| Compound | Symmetry | Method | ΔHf [eV/atom] | measured |
|---|---|---|---|---|
| LiNO3 | R-3c | HSE06 | -0.95 | formation enthalpy -482.2 kJ/mol (298 K) |
| BaB6 | Pm-3m | r²SCAN+D3 | -0.51 | formation enthalpy -0.493 eV/atom (298 K) |
| LaNi12B6 | Cmc21, no. 36 | r²SCANh | -0.39 | - |
| Heusler Co2TiAl | - | rVV10 | -0.63 | formation enthalpy -220 kJ/mol, or -0.57 eV/atom (powder, 298 K, high-temperature direct synthesis calorimetry) |